First-principles data

Compound; Space group; System; Method; Result; experiment
Ti2Pd4Ge3; Amm2; -; DFT-PBE; "shear modulus 40 GPa; Young's modulus 111 GPa"; -
NbCo4Pt5; Pmmm; transition: Curie; PBE force theorem, Monte Carlo; Curie temperature by the force theorem 769 K; -
NaMo3O6; P2_1/m; -; r2SCAN+rVV10; bulk modulus 88 GPa; -
CrN; P63/mmc; -; DFT-PBE; volume 8.1 Å³/atom; CrN (Fm-3m): volume 8.92 Å³/atom (diffraction)
I6BrCl; P1; -; G0W0 from r2SCAN; calculated excess of the least direct gap over the band gap by G0W0, before the exciton 0.06 eV; -
Tb2MgS4; C2/m; -; r2SCAN+rVV10; "density 4.79 g/cm³; energy above competing phases 51 meV/atom"; Tb2MgS4 (MnY2S4 type): density 5.15 g/cm³ (X-ray)
Y2ZrO5; I-4m2; -; DFT-r2SCAN; volume 13.7 Å³/atom; -
LuCuGe; P63/mmc; no spin; DFT-r2SCAN; formation energy -0.69 eV/atom; -
Li5CuSe3; P3m1; -; DFT-HSE06; "calculated least direct gap 2.73 eV; density 3.58 g/cm³"; -
LaFePt4; Cmmm; -; DFT-r2SCAN; formation energy -0.80 eV/atom; -
NiMn2TiO6; R3; -; r2SCAN+rVV10; volume 9.9 Å³/atom; -
manganese(III) oxide; Ibca; -; DFT-HSE06; band gap by HSE06 1.32 eV; Mn2O3 (ζ, perovskite, P-1): band gap 0.45 eV (direct)
LiLuRh; Pnma; -; DFT-PBE; volume 18.3 Å³/atom; -
NiCoO3; R3; transition: Curie; r2SCAN linear response, Monte Carlo; Curie temperature by linear response 248 K; -
Li5ReO6; C2/m; -; r2SCANh; "calculated least direct gap 3.57 eV; calculated band gap with spin-orbit coupling 3.40 eV; density 5.17 g/cm³; energy above competing phases -114 meV/atom"; -
rock-salt BaS; Fm-3m; -; DFT-r2SCAN; electronic permittivity by r2SCAN 4.46; electronic permittivity 4.64 (rock-salt)